HSE06+D3(BJ) gives a N-for-S substitution (NS) (site 1 of 4) in 6R-tantalum disulfide (sublattice concentration 1/16) (remark: doubtful: the cells may differ in a second way, such as a distortion that only some of them made, so their differences needn't come from the stated change) a density of states within about 0.4 eV of the Fermi level of 0.332 states/eV per atom.
MS-PBEl predicts that a neutral Pd antisite on the Ge site (PdGe) (next to 3 Nb and 6 Pd) in PdNbGe [P-62m, #189] (calculated in a cell of 27 atoms) has a density of states within about 0.4 eV of the Fermi level of 0.632 states/eV per atom.
optB88-vdW gives La2Cu4AlSn3 [P-4m2] a density of states within about 0.4 eV of the Fermi level of 0.406 states/eV per atom.
DFT-PBEsol gives a Ni-for-Zn substitution (NiZn) in In7Zn [Fm-3m, #225] (sublattice concentration 1/4) a density of states within about 0.4 eV of the Fermi level of 0.515 states/eV per atom.
AM05 gives a neutral Mg-on-In antisite in Mg2NbIn [P4/mmm] (32-atom cell) a density of states within about 0.4 eV of the Fermi level of 0.436 states/eV per atom.
rev-vdW-DF2 predicts that A15 PtV3 has a density of states within about 0.4 eV of the Fermi level of 1.246 states/eV per atom.
hybrid DFT (HSE06) gives B20 AlPd a density of states within about 0.4 eV of the Fermi level of 0.223 states/eV per atom.
OFR2 predicts that Al4Ir5Mo [P4/mmm, #123] (remark: doubtful) has a density of states within about 0.4 eV of the Fermi level of 0.293 states/eV per atom.
GFN1-xTB (tight binding) gives a neutral missing W atom (VW) (site 1 of 3) in W3NbS7Se [P3m1, #156] (calculated in a cell of 36 atoms) a density of states within about 0.4 eV of the Fermi level of 0.436 states/eV per atom.
HISS gives Ti2Se [C2/m] a density of states within about 0.4 eV of the Fermi level of 0.451 states/eV per atom.
DFT (r2SCAN) predicts that a Ni-for-Fe substitution (NiFe) in FeW2B2 [P4/mbm, #127] (sublattice concentration 1/6) has a density of states within about 0.4 eV of the Fermi level of 0.406 states/eV per atom, a spin polarisation near the Fermi level of -4.51 %, a net spin moment of the cell of 10.62 μB and a largest spin moment on one atom of 2.102 μB.
DFT (LDA) gives a Ge-for-In substitution (GeIn) in InY4S2 [P21/m, #11] (sublattice concentration 1/4) a density of states within about 0.4 eV of the Fermi level of 0.653 states/eV per atom.
r2SCAN+rVV10+SOC gives a neutral missing W atom (Va_W) (site 3 of 3) in VW3S5Se3 [Pm, #6] (calculated in a cell of 24 atoms) a density of states within about 0.4 eV of the Fermi level of 0.366 states/eV per atom.
MS-PBEl predicts that a Re-for-W substitution (ReW) (next to 8 Al and 4 Cu) in Al10CuCoW4 [P4/mmm, #123] (Re doping level: 25%) has a density of states within about 0.4 eV of the Fermi level of 0.346 states/eV per atom, a spin polarisation near the Fermi level of -13.26 %, a net spin moment of the cell of 2.248 μB and a largest spin moment on one atom of 1.565 μB.
DFT (r2SCAN) predicts that Au5MgAs [P4/mmm, #123] has a density of states within about 0.4 eV of the Fermi level of 0.353 states/eV per atom.
DFT-PBEsol gives a Pd-for-Pt substitution (PdPt) (site 2 of 2) in Ni5Pt4Ir [P4/mmm, #123] (Pd doping level: 6.25%) a density of states within about 0.4 eV of the Fermi level of 1.525 states/eV per atom, a spin polarisation near the Fermi level of -17.65 %, a net spin moment of the cell of 9.729 μB and a largest spin moment on one atom of 0.627 μB.
DFT (r2SCAN) gives Hf5ScRu4Ga2 [I4/mmm] a density of states within about 0.4 eV of the Fermi level of 0.453 states/eV per atom, a shear modulus (Hill average) of 73.33 GPa, a Young's modulus (Hill average) of 191.4 GPa, an energy of mixing from Sc3Ru2Ga and Hf3Ru2Ga in the P4/mmm structure of -17.76 meV/atom, a Poisson's ratio (Hill average) of 0.305 and a longitudinal speed of sound in a polycrystal of 4.687 km/s.
DFT (r2SCAN) predicts that a neutral O interstitial (O_i) in TaCs2Br6 [Fm-3m, #225] (calculated in a cell of 36 atoms) has a density of states within about 0.4 eV of the Fermi level of 0.603 states/eV per atom.
DFT-PBEsol predicts that La substituting for Ba in BaMgAu2Al2 [P-3m1] (1 in 9) has a density of states within about 0.4 eV of the Fermi level of 0.472 states/eV per atom.
hybrid DFT (HSE06) predicts that a W-for-Ta substitution (WTa) (site 1 of 4) in Mo3Ta5 [I4mm, #107] (sublattice concentration 1/20) has a density of states within about 0.4 eV of the Fermi level of 0.694 states/eV per atom.
HSE12s predicts that SnPd5Si [P4/mmm, #123] has a density of states within about 0.4 eV of the Fermi level of 0.169 states/eV per atom.
DFT (r2SCAN) predicts that As substituting for N in Zr4BN2 [P21/m] (1 in 8) has a density of states within about 0.4 eV of the Fermi level of 0.408 states/eV per atom.
BEEF-vdW gives a neutral missing Ba atom (VBa) in Pd3Ba4 [I-43d, #220] (calculated in a cell of 28 atoms) a density of states within about 0.4 eV of the Fermi level of 0.510 states/eV per atom.
hybrid DFT (HSE06) gives a neutral Nb antisite on the Sc site (NbSc) (site 2 of 2) in Nb2TaSc3C6 [C2/m, #12] (calculated in a cell of 36 atoms) a density of states within about 0.4 eV of the Fermi level of 0.133 states/eV per atom.
DFT-PBEsol predicts that Al substituting for Co in ZrNbCoSi2 [I-4m2] (1 in 5) has a density of states within about 0.4 eV of the Fermi level of 0.801 states/eV per atom, a spin polarisation near the Fermi level of -4.52 %, a net spin moment of the cell of 6.044 μB and a largest spin moment on one atom of 1.001 μB.
hybrid DFT (HSE06) predicts that a neutral missing Ba atom (VBa) (13-fold site) in Al4Ba7Ge9 [Fmm2, #42] (calculated in a cell of 40 atoms) has a density of states within about 0.4 eV of the Fermi level of 0.229 states/eV per atom.
DFT-PBEsol gives a Ge-for-Tl substitution (GeTl) (8-fold site) in shandite-type Tl2Pd3S2 (sublattice concentration 1/8) a density of states within about 0.4 eV of the Fermi level of 0.497 states/eV per atom.
DFT (r2SCAN) predicts that a Sc-for-Hf substitution (ScHf) in AlPd6Hf [P4/mmm, #123] (sublattice concentration 1/4) has a density of states within about 0.4 eV of the Fermi level of 0.489 states/eV per atom.
Experiment gives RuCeSiH (P4/nmm) an ordered moment of 1.68 μB (for Ce, 1.5 K, neutron powder diffraction). DFT (r2SCAN) predicts that RuCeSiH [P4/nmm, #129] has a density of states within about 0.4 eV of the Fermi level of 0.864 states/eV per atom, a spin polarisation near the Fermi level of 54.07 % and a largest spin moment on one atom of 0.713 μB.
DFT-PBEsol predicts that a neutral missing In atom (VIn) in AlInZnZr [Pmmm, #47] (calculated in a cell of 32 atoms) has a density of states within about 0.4 eV of the Fermi level of 0.305 states/eV per atom.
DFT (r2SCAN) gives W substituting for Al in FeAl [Pm-3m] (1 in 16) (remark: doubtful: the cells may be in different spin or electronic states, so their differences needn't come from the stated change) a density of states within about 0.4 eV of the Fermi level of 0.723 states/eV per atom, a spin polarisation near the Fermi level of -36.79 %, a net spin moment of the cell of 6.797 μB and a largest spin moment on one atom of 1.726 μB.
DFT (r2SCAN) predicts that Nb5BGe3 [P63/mcm] has a density of states within about 0.4 eV of the Fermi level of 0.462 states/eV per atom.